Al₂GeO₅ (space group #63); hybrid DFT (HSE06); calculated minimum direct band gap 6.02 eV
chalcopyrite LiAlTe₂; hybrid DFT (HSE06); calculated minimum direct band gap 3.08 eV
CsBaPS₄ (space group #62); hybrid DFT (HSE06); calculated minimum direct band gap 3.50 eV
Bi₂Sn₃Se₆ (space group #166); hybrid DFT (HSE06); calculated minimum direct band gap 0.38 eV; calculated band gap in the presence of spin-orbit coupling 0.00 eV
ordered Sc₀.₂₅Al₀.₇₅N (space group #38); hybrid DFT (HSE06); calculated minimum direct band gap 4.37 eV
Sr₃TeO₄Br₂ (space group #38); hybrid DFT (HSE06); calculated minimum direct band gap 5.00 eV
PrCrO₄ (space group #141); r2SCAN+U (remark: 4f levels left out); calculated minimum direct band gap 0.47 eV
Cu2BeGeTe4 (space group I-4); HSE06+D3; calculated minimum direct band gap 1.23 eV; calculated band gap in the presence of spin-orbit coupling 0.65 eV; density 6.12 g/cm^3; formation energy with respect to competing phases -10 meV per atom
La₄MgMo₂O₁₂ (space group #2); hybrid DFT (HSE06); calculated minimum direct band gap 1.94 eV; density 6.72 g/cm^3; formation energy with respect to competing phases 54 meV per atom
tetragonal scheelite BiVO₄; hybrid DFT (HSE06); calculated minimum direct band gap 3.37 eV
RuIn3 (space group P42/mnm); hybrid DFT (HSE06); calculated minimum direct band gap 1.09 eV; calculated band gap in the presence of spin-orbit coupling 0.56 eV
K₂CdZnF₆ (space group #225); hybrid DFT (HSE06); calculated minimum direct band gap 5.60 eV; calculated band gap in the presence of spin-orbit coupling 5.59 eV
Na₃BS₃ (space group #15); hybrid DFT (HSE06); calculated minimum direct band gap 3.77 eV
BeSiAsP (space group #9); hybrid DFT (HSE06); calculated minimum direct band gap 1.71 eV
La₂WO₆ (space group #121); hybrid DFT (HSE06); calculated minimum direct band gap 5.76 eV
Na₆TeO₆ (space group #14); hybrid DFT (HSE06); calculated minimum direct band gap 4.19 eV
smithsonite (ZnCO3) (space group R-3c); hybrid DFT (HSE06); calculated minimum direct band gap 6.84 eV
rutile SnO₂; hybrid DFT (HSE06); calculated minimum direct band gap 2.93 eV; density 6.94 g/cm^3; formation energy with respect to competing phases -458 meV per atom; vs expt.: band gap = 3.6 eV (300 K, optical), density = 6.95 g/cm³ (298 K)
PdCr₂O₆ (space group #58); hybrid DFT (HSE06); calculated minimum direct band gap 2.18 eV; calculated band gap in the presence of spin-orbit coupling 2.16 eV
CdAlAsSe (space group #31); hybrid DFT (HSE06); calculated minimum direct band gap 1.97 eV
LaRhO3 (space group Pnma); hybrid DFT (HSE06); calculated minimum direct band gap 2.14 eV; calculated band gap in the presence of spin-orbit coupling 2.12 eV; vs expt.: band gap = 1.35 eV
K₃SbO₄ (space group #13); hybrid DFT (HSE06); calculated minimum direct band gap 3.85 eV
SrAl₂S₄ (space group #70); hybrid DFT (HSE06); calculated minimum direct band gap 4.85 eV; calculated band gap in the presence of spin-orbit coupling 4.81 eV
Magnéli phase Ti₅O₉; hybrid DFT (HSE06); calculated minimum direct band gap 1.51 eV; density 4.30 g/cm^3; formation energy with respect to competing phases 20 meV per atom; vs expt.: density = 4.31 g/cm³ (triclinic, X-ray density)
Y₂MnS₄ (space group #36); hybrid DFT (HSE06); calculated minimum direct band gap 2.27 eV; density 3.97 g/cm^3; formation energy with respect to competing phases 39 meV per atom; vs expt.: density = 3.94 g/cm³ (MnY2S4 type)
SrAu₂SnS₄ (space group #23); hybrid DFT (HSE06); calculated minimum direct band gap 2.04 eV
BaSrAlSbO₆ (space group #216); hybrid DFT (HSE06); calculated minimum direct band gap 3.66 eV; calculated band gap in the presence of spin-orbit coupling 3.66 eV
KZnSb (space group P63/mmc); hybrid DFT (HSE06); calculated minimum direct band gap 1.33 eV
GeS₂-II; hybrid DFT (HSE06); calculated minimum direct band gap 3.83 eV; calculated band gap in the presence of spin-orbit coupling 3.57 eV; vs expt.: GeS2 (phase not stated): band gap = 3.4 eV
HgZn2Te2S (space group Cmc21); r2SCAN+rVV10; calculated minimum direct band gap 1.10 eV
FeTiSbO₆ (space group #102); r2SCAN+U; calculated minimum direct band gap 2.16 eV
KAg4F5 (space group I4/m); hybrid DFT (HSE06); calculated minimum direct band gap 2.24 eV